Calculated properties

* Al₂ScB₃N₆ [Cm], O_N (site 3 of 6), 5.56% O doping: DD-RSH-CAM (remark: doubtful) calculated maximum gap around the Fermi energy 2.070 eV
* ε-InSe, Au_Se (site 1 of 2), 1 out of 16: DD-RSH-CAM (remark: doubtful) calculated maximum gap around the Fermi energy 0.849 eV, net spin magnetisation per cell 0.500 Bohr magnetons, largest on-site spin moment 0.047 Bohr magnetons [experiment: undoped InSe (P-6m2): band gap = 1.31 eV (4 K, near-band-edge photoluminescence peak)]
* KNa2PO3S [Cm], neutral P vacancy, 32-atom cell: DD-r²SCANH calculated maximum gap around the Fermi energy 4.243 eV, calculated E_LUMO − E_HOMO 2.285 eV, net spin magnetisation per cell 1 Bohr magnetons, largest on-site spin moment 0.029 Bohr magnetons
* Cd4S3Se [P-4m2], neutral S vacancy (site 2 of 2), 32-atom cell: PBEsol calculated maximum gap around the Fermi energy 1.372 eV, calculated E_LUMO − E_HOMO 1.372 eV
* Ba3CaF8 [I4/mmm], neutral Ba vacancy (site 1 of 2), 24-atom cell: HSE06 calculated maximum gap around the Fermi energy 8.145 eV, calculated E_LUMO − E_HOMO 0.000 eV, net spin magnetisation per cell 2 Bohr magnetons, largest on-site spin moment 0.181 Bohr magnetons
* pseudobrookite Ti₂MgO₅, Te_Mg, 1 out of 6: HSE06 calculated maximum gap around the Fermi energy 2.658 eV, calculated E_LUMO − E_HOMO 0.231 eV, net spin magnetisation per cell 2 Bohr magnetons, largest on-site spin moment 0.349 Bohr magnetons [experiment: undoped Ti2MgO5 (pseudobrookite, Cmcm): band gap = 3.4 eV]
* Sc₂Ba₂O₅ [C2/c], N_O (site 2 of 4), 1 out of 20: B3PW91 calculated maximum gap around the Fermi energy 2.593 eV, calculated E_LUMO − E_HOMO 2.593 eV, net spin magnetisation per cell 1 Bohr magnetons, largest on-site spin moment 0.549 Bohr magnetons
* Sn₂Pb₃SeTe₄ [Cm], As_Te (site 2 of 4), 1 out of 12: r2SCAN calculated maximum gap around the Fermi energy 0.358 eV, calculated E_LUMO − E_HOMO 0.000 eV
* FeMgF₄ [C2/c], Cl_F (next to 1 Fe and 2 Mg), 1 out of 16: AM05 calculated maximum gap around the Fermi energy 1.467 eV, calculated E_LUMO − E_HOMO 0.000 eV
* AgGaSSe [I212121], Sb substituting for Se, 10% Sb: HSE06 (remark: doubtful) calculated maximum gap around the Fermi energy 0.796 eV [experiment: AgGaSSe (alloy, I-42d): band gap = 2.33 eV (nanostructure, UV-vis absorption edge extrapolation)]
* 6H-ZnS, Ge_Zn (site 2 of 3), 1 out of 18: LDA calculated maximum gap around the Fermi energy 1.008 eV, calculated E_LUMO − E_HOMO 1.008 eV [experiment: undoped ZnS (6H, P63mc): band gap = 3.84 eV]
* TlBC₄N₄ [C2/c], neutral N_B, cell size N_atoms = 40: PBEsol calculated maximum gap around the Fermi energy 2.365 eV, calculated E_LUMO − E_HOMO 2.365 eV
* wolframite-type TaGaO₄, S_O (next to 1 Ga and 2 Ta), 6.25% S doping: PBEsol0 calculated maximum gap around the Fermi energy 4.170 eV, calculated E_LUMO − E_HOMO 4.170 eV [experiment: undoped TaGaO4 (P2/c): band gap = 4.61 eV (powder, diffuse reflectance)]
* stannite SnCdCu₂Se₄: HSE06 (remark: doubtful) calculated maximum gap around the Fermi energy 0.619 eV [experiment: band gap = 0.98 eV]
* Al₃GaIn₃P₇ [Imm2]: HISS calculated maximum gap around the Fermi energy 2.326 eV, calculated E_LUMO − E_HOMO 2.326 eV
* Ga₅In₃P₈ [Fmm2], Si_Ga (site 3 of 4), 20% Si doping: r2SCAN calculated maximum gap around the Fermi energy 1.296 eV, calculated E_LUMO − E_HOMO 0.000 eV